* zinc-blende AlP, (001) biaxial strain, ε = +0.75%: PBE static relative permittivity 10.4; vs expt.: unstrained AlP (F-43m): static permittivity = 9.8 (300 K)
* MoMgSr₂O₆ (I4/m): PBEsol static relative permittivity 24.2
* In2GaAl3N6 (P3m1): PBE (remark: doubtful) static relative permittivity 10.9
* rock-salt TlCl (Fm-3m): PBEsol static relative permittivity 19.8; vs expt.: TlCl (Pm-3m): static permittivity = 32.2 (293 K, at 1 to 100 kHz)
* HfZr3O8 (P-42m), -3% biaxial strain in the (110) plane, other dimensions held: PBEsol static relative permittivity 30.8
* ordered Hf₀.₅Zr₀.₅O₂ (Cmmm): PBE static relative permittivity 33.9; vs expt.: Hf0.5Zr0.5O2 (alloy): static permittivity = 61 (10 nm film, 1 kHz, zero bias, oxygen-deficient (0.1 s ozone dose), mixed orthorhombic/tetragonal, small-signal capacitance)
* GaY₃N₄ (P3m1): PBE (remark: doubtful) static relative permittivity 15.1
* Cd₃Na₂Te₄ (P4̄3m), under 0.5 GPa pressure: PBEsol (remark: doubtful) static relative permittivity 10.6
* Ga₄ZnCdO₈ (F4̄3m), fixed CdZnAl₄O₈ cell: PBEsol static relative permittivity 9.6
* AlN (P6₃/mmc): PBE static relative permittivity 19.4; vs expt.: AlN (P63mc): static permittivity = 9 (approximate)
* β-cristobalite SiO₂ (I4̄2d), (001) biaxial strain, ε = +1%: PBE static relative permittivity 3.9; vs expt.: unstrained SiO2 (amorphous): static permittivity = 3.9 (298 K)
* TaCs₃O₈ (I4̄2m): PBEsol static relative permittivity 9.4
* ordered Mg₀.₅Zn₀.₅O (P3m1), -2.4% strain applied along the [112̄0] axis: PBE static relative permittivity 7.7
* AlBN₂ (R3m), +1% strain applied along the [0001] axis: PBEsol static relative permittivity 10.1
* 2H-AlCuO₂ (P6₃/mmc), +2.4% biaxial strain parallel to (0001), zero out-of-plane strain: PBEsol static relative permittivity 9.6; vs expt.: unstrained AlCuO2 (R-3m): static permittivity = 5.5 (single crystal, along c, polarized infrared reflectance)
* SnGeSi2O8 (P2/m), +3% uniaxial strain along [010]: PBE static relative permittivity 14.1